According to GAM, substitutional oxygen on the fluorine site (O$_\text{F}$) (site 1 of 3) in ZnInF$_5$ (C2/c, no. 15) (1 in 20) has a cell spin magnetic moment of 0.999 Bohr magnetons and a maximum local spin moment of 0.784 Bohr magnetons.
According to MACE-MPA-0 (machine-learned potential), Ba$_6$ScPbO$_2$ (Fm-3m, no. 225) has an atomic volume of 35.1 Å³/atom.
At the r2SCAN meta-GGA level, substitutional ruthenium on the copper site (Ru$_\text{Cu}$) in chalcopyrite CuBS$_2$ (1 in 10) shows a unit-cell parameter a of 5.017 Å, a c of 8.953 Å, an average distance from the dopant site to its 4 nearest neighbors of 2.292 Å and a per-atom volume change ΔV/V$_0$ of 0.190 %.
According to vdW-DF-cx, the (101) surface of VMo4Ir5 (P4/mmm) (10.8 Å film) (remark: doubtful: it includes the strain energy of another functional's geometry) has a surface formation energy of 3.75 J m-2.
At the GGA-PBEsol level, neutral tin on the manganese site (Sn$_\text{Mn}$) in BaMn$_2$Sn$_2$ (I4/mmm, no. 139) (25-atom cell, from the pure elements) shows an E$_{form}$ of -0.11 eV.
According to HSE06 hybrid DFT, a (0001)-oriented BeO surface (P6$_3$/m, no. 176) (8.3 Å film) has a calculated smallest valence-to-conduction band gap at the same k-point of 7.628 eV. When bulk BeO (wurtzite, P63mc) is measured, the band gap is 10.59 eV.
According to HSE06+D3, an atomically thin sheet of CdClI (P2$_1$/m, no. 11) (3 layers) has a calculated smallest valence-to-conduction band gap at the same k-point of 3.666 eV.
At the GGA-PBEsol level, a neutral Rh-on-Ni antisite in Rh3Ni (Pmmm) (32-atom cell) shows an electronic density of states near the Fermi level (within about 0.4 eV) of 1.517 states/eV per atom.
At the HSE06 hybrid DFT level, SrZnO$_2$ (P3$_1$21, no. 152) shows a calculated maximum gap around the Fermi energy of 3.859 eV and a calculated ε(lowest unoccupied) − ε(highest occupied) of 3.859 eV. Experimentally, SrZnO2 (Pnma) has a band gap of 3.95 eV (nanostructure, optical absorption edge).
At the r2SCAN meta-GGA level, substitutional palladium on the aluminum site (Pd$_\text{Al}$) in V$_2$AlC MAX phase (1 in 8) shows an electronic density of states near the Fermi level (within about 0.4 eV) of 0.583 states/eV per atom.
According to HSE06 hybrid DFT, Hf$_2$PdSi$_2$ (Immm, no. 71) (remark: doubtful: it includes the strain energy of another functional's geometry) has a formation energy per atom of -0.95 eV atom⁻¹.
According to GGA-PBEsol, Y4SeS4 (P-1) has an electronic density of states near the Fermi level (within about 0.4 eV) of 0.343 states/eV per atom.